Simulation summary

* NiPtMo₆ [P4/mmm]: SevenNet-0 (machine-learned potential) (remark: doubtful: it relaxed to a cell whose proportions differ from the given one's by over 8%) volume 15.3 Å³ per atom
* platinum [Fm3̄m]: DFT-PBEsol volume 15.0 Å³ per atom [experimental value: volume 15.08 Å³/atom (diffraction)]